Simulation summary

1. SrCo(AsO₄)(OH) (P2₁2₁2₁), (010) facet, top layer O, then H and 2 O, from the bulk band edges: r2SCAN+U E_vac − E_CBM 3.1 eV
2. ZnGeN₂ (P2₁/c), (010) facet, top layer ZnGeN₂, then ZnGeN₂, from the bulk band edges: r²SCAN E_vac − E_CBM 4.0 eV
3. Al4Sb3As (P-43m), (210) surface, ending in half a plane of SbAs over Al, from the bulk band edges: HSE E_vac − E_CBM 4.1 eV
4. orthorhombic Bi₂Se₃, (201) facet, top layer Se, then Bi, from the bulk band edges: r2SCAN+rVV10 E_vac − E_CBM 4.2 eV
5. CdZn3S4 (P-43m), (210) surface, ending in half a plane of Zn over S, Zn (out of CdZn) and S, from the bulk band edges: r²SCAN E_vac − E_CBM 3.7 eV
6. Zr₃SiO₈ (I4̄2m), (112) facet, top layer 3 O, then O and Zr₃Si, from the bulk band edges: HSE E_vac − E_CBM 3.5 eV
7. La₃YO₆ (lanthanum yttrium oxide) (Ia3̄), (111) facet, top layer 3 O, then 3 O and 3 O, from the bulk band edges: HSE E_vac − E_CBM 1.4 eV
8. Rb₃Au₃Sb₂ (rubidium gold antimonide) (R3̄m), (011̄5) facet, top layer a half layer of Au, then Sb, from the bulk band edges: HSE E_vac − E_CBM 2.1 eV
9. Zn₃BeO₄ (zinc beryllium oxide) (Pmn2₁), (100) facet, top layer O, then 2 Zn, from the bulk band edges: HSE E_vac − E_CBM 3.4 eV
10. Bi₂Si₂O₇ (C2/m), (001) facet, top layer a half layer of Bi, then 3 O, from the bulk band edges: HSE E_vac − E_CBM 1.0 eV
11. Mg₃Ta₆O₁₁ (magnesium tantalum oxide) (P3̄m1), (011̄1) facet, top layer a half layer of Mg, then Ta₄O₅, from the bulk band edges: HSE E_vac − E_CBM 3.2 eV
12. Ca2V2O7(O2) (C2/c), (11-1) surface, ending in Ca over 2 O, from the bulk band edges: HSE E_vac − E_CBM 2.6 eV
13. SrSi(AsO₄)₂ (C2/m), (112) facet, top layer O, then O and As, from the bulk band edges: HSE E_vac − E_CBM 3.9 eV
14. Ba₆SnNb₄O₁₈ (barium tin niobium oxide) (R3̄m), (101̄4) facet, top layer BaO, then Ba, from the bulk band edges: r²SCAN E_vac − E_CBM 1.2 eV
15. Gd₃MoO₇ (gadolinium molybdenum oxide) (P2₁2₁2₁), (011) facet, top layer a half layer of O, then 2 O, O, 3 O, 2 Gd, Gd₂Mo₂, 2 Gd, 3 O, O, 2 O, 2 O and O, from the bulk band edges: HSE E_vac − E_CBM 3.3 eV
16. CuCrSe2 (R3m), (10-11) surface, ending in Se over Cr, from the bulk band edges: r²SCAN E_vac − E_CBM 5.1 eV
17. LiLa₂OsO₆ (lithium lanthanum osmium oxide) (P2₁/c), (001) facet, top layer a half layer of La₂O₂, then 2 O, LiOs, 2 O, La₂O₂ and 2 O, from the bulk band edges: HSE E_vac − E_CBM 1.5 eV
18. BaHf₂O₅ (barium hafnium oxide) (C2/m), (100) facet, top layer O, then BaO, from the bulk band edges: r²SCAN E_vac − E_CBM 2.6 eV
19. orthorhombic BaSi₂, (001) facet, top layer Ba, then 2 Si, from the bulk band edges: r²SCAN E_vac − E_CBM 2.0 eV; vs measured: BaSi2 (Pnma): electron affinity = 3.2 eV (film)
20. BaFeF₄ (barium iron fluoride) (Cmc2₁), (010) facet, top layer F, then F and Ba, from the bulk band edges: HSE E_vac − E_CBM 1.4 eV
21. Ca4GeSi (R-3m), (01-15) surface, ending in Ca over Si, from the bulk band edges: r²SCAN E_vac − E_CBM 2.7 eV
22. clinoenstatite (MgSiO₃), (110) facet, top layer 2 O, then 2 Mg, from the bulk band edges: r²SCAN E_vac − E_CBM 2.3 eV
23. Ni₃Sn(PO₄)₄ (Pm), (010) facet, top layer O, then O and NiSnP₂O₄, from the bulk band edges: r²SCAN E_vac − E_CBM 7.0 eV
24. Tb₂CuGe₄O₁₂ (P1̄), (010) facet, top layer O, then Ge, O and O, from the bulk band edges: r²SCAN (remark: 4f levels left out) E_vac − E_CBM 5.6 eV
25. Rb-In compound Rb₂In₃ (I4/mmm), (110) facet, top layer In, then RbIn, from the bulk band edges: HSE E_vac − E_CBM 2.8 eV
26. C₁₂H₁₂F₄O₈Zn (P1̄), (101) facet, top layer H (out of HF), then H, a half layer of H₂C₂O₂, F (out of HF) and H₂CF, from the bulk band edges: r2SCAN+rVV10 E_vac − E_CBM 2.4 eV
27. Ca₂LaSbO₆ (P2₁/c), (001) facet, top layer O, then O and LaSb, from the bulk band edges: HSE E_vac − E_CBM 0.8 eV
28. β-FeSO₄, (110) facet, top layer O, then O, from the bulk band edges: HSE E_vac − E_CBM 3.1 eV
29. ZnS (P63mc), (11-20) surface, ending in ZnS over ZnS, from the bulk band edges: r²SCAN E_vac − E_CBM 3.6 eV; vs measured: ZnS (phase not stated): electron affinity = 3.9 eV (300 K)
30. W₃MoS₈ (tungsten molybdenum sulfide) (P6̄m2), (0001) facet, top layer S, then W, S, S, W, S, S and W, from the bulk band edges: HSE E_vac − E_CBM 4.2 eV
31. Ca2Fe7O11 (C2/m), (110) surface, ending in O over FeO (out of FeO2) and O, from the bulk band edges: r²SCAN E_vac − E_CBM 4.3 eV
32. MgZn3S4 (P-43m), (110) surface, ending in Zn2S2 over MgZnS2, from the bulk band edges: r²SCAN E_vac − E_CBM 3.7 eV